Calculated properties

| Formula | Space group | Case | experiment | Method | Remark | Maximum zone-center phonon frequency (no LO-TO splitting) [cm-1] |
|---|---|---|---|---|---|---|
| SrRhGa | P4/nmm | +1.5% biaxial (001) strain at constant perpendicular cell length | - | MACE-MPA-0 (machine-learned potential) | without LO-TO splitting | 203 |
| Rb2InBi | Cmcm | on the lattice of Rb2AuBi | - | HSE06 | without LO-TO splitting | 134 |
| SrCaAu2Zn | Imm2 | [001] axis strained uniaxially by -1% | - | PET-MAD-S 1.6 (machine-learned potential) | without LO-TO splitting | 167 |
| Ba2CN2BrI | Cm | at 1.5 GPa | - | SOGGA | without LO-TO splitting | 2024 |
| InGaPSb | P3m1 | - | - | r2SCAN | without LO-TO splitting | 310 |
| RbTlO | R3m | - | - | LDA | without LO-TO splitting | 349 |
| Ni3InSn2 | P6/mmm | biaxially strained by -1.5% in the (0001) plane | - | PBEsol | without LO-TO splitting | 270 |
| ilmenite-type lithium niobate | R-3 | - | highest zone-centre phonon 738 cm⁻¹ (powder, Raman scattering) | HSE06 | without LO-TO splitting | 810 |
| NiAs-type MgTe | P63/mmc | +0.5% biaxial strain in the (0001) plane | - | r2SCAN | without LO-TO splitting | 307 |
| RbTaF6 (rubidium hexafluorotantalate) | Fm-3m | [001] axis strained uniaxially by +2% | - | r2SCAN | without LO-TO splitting | 690 |
| TiAgAl2 | P-6m2 | - | - | PBEsol | without LO-TO splitting | 331 |
| HgGaBr4 | P-1 | on the lattice of HgGaCl4 | - | rVV10 | without LO-TO splitting | 285 |
| HI (hydrogen iodide) | Cmc2_1 | under 1 GPa | - | LDA | without LO-TO splitting | 1368 |
| RbLiBr2 | Immm | +1.5% strain along the [100] axis, no transverse cell relaxation | - | PBEsol | without LO-TO splitting | 365 |
| Co2AlGe2 | P-3m1 | -1% biaxial strain in the (0001) plane | - | PBEsol | without LO-TO splitting | 373 |
| Cu2CaGeS2Te2 | Fmm2 | - | - | PBEsol | without LO-TO splitting | 366 |
| Ca2Ir3As | R-3m | - | - | SevenNet-l3i5 (machine-learned potential) | without LO-TO splitting | 240 |
| YCoAl5 | P4/mmm | - | - | MACE-MPA-0 (machine-learned potential) | without LO-TO splitting | 368 |
| MgZnSn2As4 | Pc | in the MgZnGe2As4 lattice | - | PBEsol | without LO-TO splitting | 353 |
| LiIrSe2 | R-3m | - | - | MACE-MPA-0 (machine-learned potential) | without LO-TO splitting | 204 |
| CsCdBi | P4/nmm | [100], [001] shear strain component = +3.6% | - | SevenNet-0 (machine-learned potential) | without LO-TO splitting | 100 |
| Rn | P6_3/mmc | under 3 GPa | - | optB86b-vdW | without LO-TO splitting | 70 |
| In2Se | P-3m1 | -0.5% biaxial strain in the (11-20) plane | - | MACE-MPA-0 (machine-learned potential) | without LO-TO splitting | 101 |
| Ta2RuN | P-6m2 | - | - | PET-OMat-S (machine-learned potential) | without LO-TO splitting | 503 |
| TaZrVN3 | P3 | - | - | PET-OMat-S (machine-learned potential) | without LO-TO splitting | 665 |
| SrZnS2O8 | P-3m1 | - | - | r2SCAN | without LO-TO splitting | 1198 |
| HgZn2CdSSe3 | Cm | +1.5% biaxial strain in the (001) plane | - | HSE06 | without LO-TO splitting | 262 |
| GeC (germanium carbide) | R3m | - | - | r2SCAN | without LO-TO splitting | 790 |
| KCuS | Cmcm | - | - | PBEsol | without LO-TO splitting | 263 |
| B2NP | R3m | - | - | GFN1-xTB (tight binding) | without LO-TO splitting | 1011 |
| Ta6AgSn | Pm-3 | - | - | SevenNet-0 (machine-learned potential) | without LO-TO splitting | 169 |
| AlB6N4P3 | R3m | biaxially strained by +1.5% in the (0001) plane | - | PBEsol | without LO-TO splitting | 1129 |